crystal; symmetry; system; functional; remark; result; lab value
SiSn; P1; B substituting for Si (site 4 of 4), 1 in 16; rVV10; doubtful: it includes the strain energy of another functional's geometry; substitution energy E_sub 0.9 eV; -
lithium fluoride (LiF); -; neutral fluorine vacancy (V_F), 32-atom cell; DFT (PBE); -; "total spin magnetic moment of the cell 1 μB; largest single-site spin moment (m_max) 0.033 μB"; -
Nb2CN; P3m1; (11-20) surface, 6.5 Å film; DFT (PBE); -; DOS near E_F (about ±0.2 eV) 0.527 states/eV per atom; -
MgSiN2; R-3m; In substituting for Mg, 1 in 7; DFT (PBE); -; substitution energy E_sub 6.1 eV; -
ordered In0.8Al0.2As; R3m, no. 160; (11-20) facet, 4.3 Å film; RPBE; -; ionization potential 5.0 eV; -
B20 manganese silicide; P213, no. 198; (001) facet, 4.4 Å film; PW91; doubtful: it includes the strain energy of another functional's geometry; surface energy γ 1.9 J/m2; -
ordered ScGa0.5Al0.5O3; Cm, no. 8; neutral interstitial hydrogen (H_i), 30-atom cell, from the pure elements; SevenNet-l3i5 (machine-learned potential); -; formation enthalpy 1.1 eV; -
ordered NiGe0.5Si0.5; P21/m, no. 11; -; DFT (PBEsol); -; lowest optical-branch frequency at the BZ center (negative for an imaginary mode) 127.1 cm^-1; -
CuC2N2S2; P-1; -; hybrid DFT (HSE06); not the ground state; largest single-site spin moment (m_max) 0.627 μB; ordered moment 0.3 μB (triclinic chain structure, for Cu, 1.4 K, powder neutron diffraction)
ordered In0.5Ga0.5S; R3m, no. 160; nanosheet, 2 layers; PBE+D3(BJ); doubtful; electron affinity 4.3 eV; -
Ta2O5; Pmmn; -; PET-OMAD-S (machine-learned potential); doubtful; atomic volume 14 Å3/atom; Ta2O5 (Pmmm): volume 12.73 Å³/atom (diffraction)
ScAu3; P63/mmc, no. 194; neutral gold vacancy (V_Au), 24-atom cell, Au-rich; AM05; doubtful: it includes the strain energy of another functional's geometry; formation enthalpy 1.3 eV; -
FePdSi2; P21, no. 4; -; MACE-MPA-0 (machine-learned potential); -; bulk modulus K 191 GPa; -
BiSbSTe2; C2/m, no. 12; (010) facet, 4.2 Å film; DFT (PBE); -; surface energy γ 0.1 J/m2; -
Heusler TiAlRu2; Fm-3m, no. 225; (110) facet, 4.3 Å film; DFT (r2SCAN); -; DOS near E_F (about ±0.2 eV) 1.002 states/eV per atom; -
Mg2La; I41/amd, no. 141; -; DFT (r2SCAN); -; atomic volume 28 Å3/atom; Mg2La (Fd-3m): volume 28.27 Å³/atom (diffraction)
MoCo2B4; Immm, no. 71; (100) facet, 7.6 Å film; DFT (PBE); -; surface energy γ 3.0 J/m2; -
ordered Sc0.5Al0.5N; C2/m, no. 12; neutral aluminum vacancy (V_Al) (site 2 of 2), 24-atom cell, from the pure elements; r²SCAN+D3(BJ)-ATM; -; formation enthalpy 8.4 eV; -
CuGaI4; C2/m, no. 12; -; PBE+D3(BJ); -; average spacing between adjacent layers 6.659 angstrom; -
WCrTe4; P-6m2; neutral W-on-Te antisite (next to 3 Cr), 24-atom cell, from the pure elements; PET-OMat-S (machine-learned potential); doubtful: it includes the strain energy of another functional's geometry; formation enthalpy 3.8 eV; -
IrPd; R-3m; (11-20) surface, 8.2 Å film; DFT (r2SCAN); -; WF 4.8 eV; -
ordered Si0.625Ge0.375; P-43m, no. 215; nitrogen substitutional on silicon (N_Si) (next to 3 Ge and 1 Si), 1 in 20; DFT (PBE); -; computed energy gap between occupied and unoccupied states 0.000 eV; -
ordered Hf0.5Zr0.5SeTe; P2/m, no. 10; -; DFT (PBE); -; DOS near E_F (about ±0.2 eV) 0.210 states/eV per atom; -
ordered PtGe0.5Si0.5; Pmma, no. 51; (100) facet, 4.9 Å film; DFT (PBE); doubtful; DOS near E_F (about ±0.2 eV) 0.171 states/eV per atom; -
monoclinic hafnium(IV) oxide; P21/c, no. 14; neutral oxygen self-interstitial (O_i), 24-atom cell, Hf-rich; DFT (PBEsol); doubtful: it includes the strain energy of another functional's geometry; formation enthalpy 6.9 eV; -
LuScGaAlO6; R3, no. 146; -; DFT (PBE); -; computed electronic band gap 4.2 eV; -
CaFCl; P63/mmc; (11-20) surface, 9.8 Å film; DFT (PBE); -; ionization potential 6.6 eV; -
ordered Mg0.5Zn0.5Br2; P2/m, no. 10; -; PBE+D3(BJ); -; electron effective mass 0.35 mₑ; -
3R-niobium(IV) sulfide; -; nanosheet, 2 layers; DFT (LDA); -; WF 6.4 eV; -
cobalt distannide (CoSn2); I4/mcm, no. 140; (101) facet, 8.2 Å film; DFT (PBE); -; WF 4.3 eV; -
Cd2ZnTe3; I-4m2; (100) surface, 9.1 Å film; HSE06@PBE; -; electron affinity 3.6 eV; -
Cd3SSe2; Imm2, no. 44; (010) facet, 6.4 Å film; DFT (PBEsol); -; ionization potential 5.7 eV; -